1. tetragonal GeS2 [#122]: HSE06 calculated least direct gap 3.82 eV
2. gamma-GeSe4Sr2: HSE06 calculated least direct gap 2.70 eV, calculated band gap with spin-orbit coupling 2.59 eV [measured: band gap 2.0 eV (optical)]
3. monazite-type CaO4S [#14]: HSE06 calculated least direct gap 8.21 eV
4. α-Ca3N2: HSE06 calculated least direct gap 2.10 eV [measured: band gap 1.55 eV (α, anti-bixbyite)]
5. CaLa2Te4 [#10]: HSE06 calculated least direct gap 1.35 eV, calculated band gap with spin-orbit coupling 1.09 eV
6. As3NSn2Zn2 [#5]: HSEsol calculated least direct gap 0.32 eV, density 5.97 g/cm³, energy above competing phases 93 meV/atom
7. sulvanite-type Cu3Te4V [#215]: HSE06 calculated least direct gap 1.35 eV
8. BO4V [#82]: HSE06 calculated least direct gap 4.63 eV, density 2.38 g/cm³, energy above competing phases -8 meV/atom
9. BaO6SrTi2 [#123]: HSE06 calculated least direct gap 3.52 eV, density 5.68 g/cm³, energy above competing phases 6 meV/atom [measured: BaO6SrTi2 (alloy, Pm-3m): smallest direct gap 3.96 eV (film, optical transmittance)]
10. In3AsSe3 [Pmm2]: HSE06 calculated least direct gap 1.01 eV, calculated band gap with spin-orbit coupling 0.99 eV
11. CuLiSe2 [#14]: HSE06 calculated least direct gap 1.55 eV, calculated band gap with spin-orbit coupling 1.30 eV
12. Pb2Bi2Se5 [Pnma]: HSE06 calculated least direct gap 1.10 eV
13. AgAuS3Te [#14]: r2SCANh calculated least direct gap 1.73 eV, calculated band gap with spin-orbit coupling 1.68 eV, density 5.57 g/cm³, energy above competing phases 52 meV/atom
14. Ag2HgS2SnTe2 [#5]: HSE06 calculated least direct gap 0.65 eV
15. beta-FeP4 [C2/c]: HSE06 calculated least direct gap 1.85 eV [measured: FeP4 (monoclinic, P21/c): band gap 0.32 eV (300 K, thermal gap, twice the resistivity activation energy, resistivity vs temperature)]
16. As2Rh [#14]: r2SCANh calculated least direct gap 0.89 eV, calculated band gap with spin-orbit coupling 0.76 eV, density 8.11 g/cm³, energy above competing phases -68 meV/atom [measured: optical gap 1.15 eV (powder, 298 K, diffuse reflectance), density 8.15 g/cm³ (arsenopyrite, 298 K)]